Simulation summary

At the HSE level, AlYN2 (space group Pmc21, No. 26) shows a computed band-gap energy of 2.69 eV. At the HSEsol level, orthorhombic LaGaO3 (space group Pnma) shows a volume per atom of 11.5 Å³ per atom. Experiment gives LaGaO3 (Pnma) a volume of 11.74 Å³/atom (diffraction). At the r²SCAN level, the (10-17) surface of RbIrS2 (space group R-3m) shows a surface energy of 0.57 J/m². At the the study of doping limits (r2SCAN+rVV10, against HSE06's band edges) level, Zn3Te2S (space group Cc, No. 9) shows an n-type doping limit (E_CBM − E_F) of 0.353 eV and a Fermi-level limit for hole doping, measured upward from the top of the valence band of -0.51 eV. At the r²SCAN level, the (312) surface of Ag4SnSe5 (space group I4/m) shows an adsorption energy of intact H2 (r²SCAN) of -0.13 eV. According to r²SCAN, InNd2Te (space group Cmcm, No. 63) has a ρ of 6.98 g cm⁻³, a decomposition energy ΔE_d (compound minus competing phases) of -13 meV atom⁻¹ and a N(E_F) of 0.51 per eV per atom. According to r2SCAN+rVV10, Sn3Te2Se (space group P-3m1, No. 164) has a magnetic moment of 0.00 μB/atom. At the DD-r2SCANH with spin-orbit coupling level, α-NaFeO2-type HfSrN2 (space group R-3m, No. 166) shows a computed band-gap energy of 1.25 eV. At the HSE level, PtCa2N2 (space group Immm, No. 71) shows a computed lowest direct bandgap of 1.54 eV and a computed energy gap including spin-orbit interaction of 0.67 eV. According to r²SCAN, Co3Mn2Th (space group P6/mmm, No. 191) has a magnetic moment of 1.73 μB/atom. According to r²SCAN, InMgSc3 (space group Cmcm, No. 63) (remark: the magnetic order is undecided) has a maximum on-site magnetic moment of 0.40 μB, a saturation magnetization of 0.08 T and a spin polarization ratio at the Fermi energy (absolute value) of 6 %. At the HSE level, NdKTe4 (space group P4/nbm, No. 125) shows a volume per atom of 35.6 Å³ per atom. Experiment gives it a volume of 34.78 Å³/atom (diffraction). According to HISS, trechmannite (AgAsS2) has a computed electronic band gap at the HISS level of 2.72 eV and a computed excess of the smallest direct bandgap over the fundamental bandgap at the HISS level of 0.16 eV. In experiments on AgAsS2 (phase not stated), the band gap is 2.11 eV (295 K, indirect, polarization parallel to crystal axis, indirect absorption edge). According to r²SCAN, GaZr3 (space group P42/n, No. 86) (remark: the magnetic order is undecided) has a magnetic moment of 0.08 μB/atom. At the HSE level, Nd4O4S3 (space group Amm2, No. 38) (remark: 4f levels left out) shows a computed band-gap energy of 3.25 eV. At the r²SCAN level, In3CuZr5 (space group P-62m, No. 189) shows a volume per atom of 21.5 Å³ per atom.